Calculated properties

- monoclinic In5Al3N8 in Cm, #8: r2SCAN+rVV10 mean atomic volume 13.4 Å³ per atom
- cubic K6OTe2 in Fm-3m, #225: LAK mean atomic volume 34.0 Å³ per atom
- rhombohedral Mg5S4Se in R3m, #160: MACE-MPA-0 (machine-learned potential) mean atomic volume 24.1 Å³ per atom
- MgCu3B in Pm-3m: GGA-PBEsol mean atomic volume 12.3 Å³ per atom
- hexagonal RbYS2 in P63/mmc, #194, (10-10) in-plane biaxial strain of +0.75%: PET-OMat-S (machine-learned potential) mean atomic volume 27.9 Å³ per atom; vs experiment: unstrained RbYS2 (R-3m): volume 26.95 Å³/atom (302 K, diffraction)
- rhombohedral Ga4PAs2Sb in R3m, #160: GFN1-xTB (tight binding) mean atomic volume 24.8 Å³ per atom
- tetragonal Ti2PdNi3Al2 in P-4m2, #115: AM05 mean atomic volume 13.0 Å³ per atom
- orthorhombic TaRhPdAg in Pmmm, #47: GGA-PBEsol mean atomic volume 15.3 Å³ per atom
- tetragonal KSe4S4 in I-4, #82: r²SCAN mean atomic volume 32.2 Å³ per atom
- hexagonal La3CuAl3Si2 in P-62m, #189: GGA-PBEsol mean atomic volume 21.3 Å³ per atom
- trigonal SnGePb4 in P3m1, #156: HSE mean atomic volume 37.2 Å³ per atom
- CaLu2O4 in Cmcm: r2SCAN+D3(BJ) mean atomic volume 13.2 Å³ per atom; vs experiment: CaLu2O4 (Pnma): volume 13.29 Å³/atom (diffraction)
- rhombohedral Pb4SnSTe4 in R-3m, #166, (10-10) in-plane biaxial strain of +2%: r²SCAN mean atomic volume 33.3 Å³ per atom
- monoclinic Au2GeSe3 in Cc, #9: HISS mean atomic volume 25.9 Å³ per atom
- trigonal ZrPd2P2 in P-3m1, #164: GGA-PBEsol mean atomic volume 16.1 Å³ per atom
- WPt2 in Immm, -0.75% uniaxial strain along [100]: GGA-PBEsol mean atomic volume 14.9 Å³ per atom
- orthorhombic TaTiCo in Ima2, #46: GGA-PBEsol mean atomic volume 14.6 Å³ per atom
- monoclinic GaIn4BAs6 in Cm, #8: r²SCAN mean atomic volume 24.8 Å³ per atom
- tetragonal CaZrIr2Al in I-4m2, #119: SOGGA11 mean atomic volume 20.7 Å³ per atom
- cubic BaPbO3 in Pm-3m: LDA mean atomic volume 15.3 Å³ per atom; vs experiment: BaPbO3 (C2/m): volume 15.47 Å³/atom (diffraction)
- triclinic AlSeCl7 in P1, #1: r2SCAN+D3(BJ) mean atomic volume 26.9 Å³ per atom; vs experiment: volume 28.02 Å³/atom (diffraction)
- cubic ZrPd2Ga in Fm-3m, #225: HSE mean atomic volume 16.5 Å³ per atom
- NbPt3S6Se2 in P3m1: GFN1-xTB (tight binding) mean atomic volume 15.9 Å³ per atom
- triclinic Cd2MgZn3S6 in P1, #1: r²SCAN mean atomic volume 21.9 Å³ per atom
- CuPt-ordered InAlP2 in R3m: r²SCAN mean atomic volume 23.0 Å³ per atom
- SrAgSi3 in I4mm, +2.4% biaxial strain in the (110) plane: r2SCAN+D3(BJ) mean atomic volume 19.8 Å³ per atom
- Cd2Zn3S2Te3 in R3m: GGA-PBEsol mean atomic volume 26.6 Å³ per atom
- TaRh2 in P21/m: LDA mean atomic volume 14.5 Å³ per atom
- orthorhombic InAl2P3 in Imm2, #44, under 2 GPa: GGA-PBEsol mean atomic volume 21.4 Å³ per atom
- tetragonal Au2In2SnSb in P-4m2, #115: HISS mean atomic volume 24.5 Å³ per atom
- rhombohedral Cd3ZnSTe3 in R3m, #160, (11-20) in-plane biaxial strain of +1.5%: PET-OMat-S+D3(BJ) (machine-learned potential) mean atomic volume 31.0 Å³ per atom
- cubic TaCr in Pm-3m, #221: GGA-PBEsol mean atomic volume 14.4 Å³ per atom